{"compound": "NbMoTe4", "space_group": "P-3m1", "system": "biaxially strained by -1% in the (0001) plane", "method": "HSE06 hybrid DFT", "calculated band gap Eg [eV]": 0.00}
{"compound": "AuPd4", "space_group": "I4/mmm", "method": "HSE06 hybrid DFT", "calculated band gap Eg [eV]": 0.00}
{"compound": "stannic oxide", "space_group": "Fd-3m", "method": "GW (G₀W₀@r²SCAN)", "calculated band gap Eg [eV]": 4.01, "experiment": "SnO2 (rutile, P42/mnm): band gap 3.8 eV (powder, UV-vis-NIR diffuse reflectance)"}
{"compound": "Ta2Se5", "space_group": "Pmmn", "system": "-3% biaxial strain in the (001) plane, other dimensions held", "method": "HSE06+D3", "calculated band gap Eg [eV]": 1.08}
{"compound": "InPd6Te", "space_group": "P4/mmm", "system": "+2% [110] uniaxial strain, lateral dimensions fixed", "method": "DFT (PBEsol)", "calculated band gap Eg [eV]": 0.00}
{"compound": "SrCa2Ga4O9", "space_group": "R32", "method": "HSE06 hybrid DFT", "calculated band gap Eg [eV]": 4.17}
{"compound": "Cu4Rh", "space_group": "I4/m", "method": "DFT-LDA", "calculated band gap Eg [eV]": 0.00}
{"compound": "VMoP2", "space_group": "P63/mmc", "system": "same cell size and shape as MnMoP2", "method": "AM05+SOC", "calculated band gap Eg [eV]": 0.00}